Simulation summary

InScN2 (space group R-3m, rhombohedral) by rev-vdW-DF2 => computed lowest direct bandgap 1.347 eV
PtCo6Fe (space group P4/mmm, tetragonal), +0.75% biaxial strain in the (110) plane by PET-OMat-S (machine-learned potential) => mean atomic volume 11.7 A^3/atom
Bi2Ag2Au (space group Cmce, orthorhombic), +2.4% biaxial strain in the (100) plane, other dimensions held by DFT (PBEsol) => strain-induced change in total energy 14.27 meV per atom, average in-plane stress (tensile positive) 3.944 GPa
ilmenite SnCdO3 (space group R-3, rhombohedral), +3% uniaxial strain along [0001] by PET-OMat-S (machine-learned potential) => strain-induced change in total energy 4.713 meV per atom, σ (uniaxial, tension positive) 3.746 GPa
NiCu3As2 (space group P-4m2) by SCAN (remark: doubtful: it includes the strain energy of another functional's geometry) => enthalpy of formation -0.09 eV/atom
NiPd2Mn (space group Pmm2, orthorhombic) by DFT (PBEsol) => mean atomic volume 13.3 A^3/atom
ZnGeAs2 (space group R3m, rhombohedral) by AM05 => computed bandgap energy 0.00 eV; vs measured: ZnGeAs2 (I-42d): band gap 1.15 eV
NbLi6AsO8 (space group P2, monoclinic), +2% uniaxial strain along [010] by DFT (PBEsol) => effective mass of electrons 1.38 m₀
tetragonal TlSe by HSE06 hybrid DFT => computed lowest direct bandgap 0.914 eV; vs measured: smallest direct gap 0.99 eV (in the basal plane, polarised optical measurement)
Al3Cu2Pt (space group Fmm2, orthorhombic), at 3 GPa by optB88-vdW => density of states within about 0.2 eV of the Fermi energy 0.344 states/eV per atom
Mg4Cd3O7 (space group R-3m) by SevenNet-l3i5 (machine-learned potential) => mean atomic volume 11.3 A^3/atom
TlCdAg2 (space group Pmm2, orthorhombic) by DFT (PBE) => enthalpy of formation 0.07 eV/atom
Au5Ag6In3 (space group P3m1), -0.75% biaxial strain in the (0001) plane by DFT (PBEsol) => computed bandgap energy 0.00 eV
SbInSe2Te (space group R3m) by PET-OMAD-S+D3(BJ) (machine-learned potential) (remark: without LO-TO splitting) => highest Γ-point phonon frequency 192 cm^-1
VGaC2 (space group P3m1, trigonal), -1% biaxial strain in the (0001) plane by DFT (PBE) => relative change in the (0001) interplanar spacing 0.819 %
FeCuRbF5 (space group Imma, orthorhombic) by PBE+U => maximum spin magnetic moment on a single atom 3.920 Bohr magnetons
HgMg3Te4 (space group R3m, rhombohedral) by DFT (PBE) => mean atomic volume 35.0 A^3/atom
Ga3In2N5 (space group C2, monoclinic) by r2SCAN meta-GGA => effective mass of electrons 0.11 m₀
FeNiSn2 (space group P6/mmm), at 6 GPa by DFT (PBEsol) => density of states within about 0.4 eV of the Fermi energy 0.739 states/eV per atom, degree of spin polarisation around EF -25.83 %, maximum spin magnetic moment on a single atom 1.619 Bohr magnetons
AlYO3 (space group R-3c, rhombohedral) by r2SCAN meta-GGA => enthalpy of formation -3.62 eV/atom; vs measured: AlYO3 (perovskite, Pnma): formation enthalpy -1813.4 kJ/mol (298 K)
NiPt2Fe (space group P3m1, trigonal) by EAM (force field) => mean atomic volume 12.9 A^3/atom
Mo4V (space group Fmmm, orthorhombic), -3% uniaxial strain along [100] by PET-OMAD-S (machine-learned potential) => strain-induced change in total energy 13.73 meV per atom, σ (uniaxial, tension positive) -9.960 GPa
HfTiSi4 (space group C2/m) by WC => density of states within about 0.4 eV of the Fermi energy 0.261 states/eV per atom
Bi2Y2NCl (space group P3m1, trigonal) by r²SCAN+rVV10 => computed bandgap energy 0.00 eV